Compound & Space group & measured & Theory & Result \\
\hline
CrVO3 & R-3 & - & DFT-PBE & atomic volume 9.9 A^3/atom \\
RbZrS2 & P6_3/mmc & - & DFT-r2SCAN & shear modulus 37 GPa; elastic modulus 92 GPa \\
EuSc2O4 & Cmcm & - & DFT-r2SCAN & atomic volume 12.4 A^3/atom \\
Cs2TlICl4 & P4/mmm & - & DFT-r2SCAN & ΔEf -1.46 eV per atom \\
MnPTe3 & R-3 & - & DFT-PBE & magnetization μ_0M (PBE) 0.00 T \\
KLaTiO4 & P4/nmm & - & DFT-r2SCAN & crystal density 4.85 g cm⁻³; formation energy ΔEcp relative to the most competing phases -23 meV per atom; E_coh per atom 6.24 eV per atom \\
Na2RuO3 & C2/m & - & r2SCAN+rVV10 & site magnetic moment (max.) 1.11 μB; saturation magnetization 0.00 T; energy of the lowest non-ferromagnetic order relative to the ferromagnetic state -21 meV per magnetic atom \\
BaSrOs2O6 & P4/mmm & - & DFT-r2SCAN & site magnetic moment (max.) 0.83 μB; saturation magnetization 0.00 T; spin polarization ratio at the Fermi energy (absolute value) 0.0 %; energy of the lowest non-ferromagnetic order relative to the ferromagnetic state -18 meV per magnetic atom \\
YCo3C & Pm-3m & - & DFT-r2SCAN & crystal density 7.46 g cm⁻³; formation energy ΔEcp relative to the most competing phases 188 meV per atom; E_coh per atom 5.22 eV per atom; Fermi-level density of states 0.40 per eV per atom \\
Cu4TiSe4 & P-43m & smallest direct gap 1.35 eV (cubic, Cu-disordered, powder, UV-Vis spectrophotometry) & HSE06+D3 & computed minimum direct band gap 2.33 eV; crystal density 6.00 g cm⁻³; formation energy ΔEcp relative to the most competing phases -2 meV per atom \\
Rb3Ru2Br9 & R3m & - & DFT-r2SCAN & ΔEf -1.12 eV per atom \\
GdBO3 & Pnma & GdBO3 (P63/mmc): volume 12.60 Å³/atom (diffraction) & DFT-r2SCAN & atomic volume 16.6 A^3/atom \\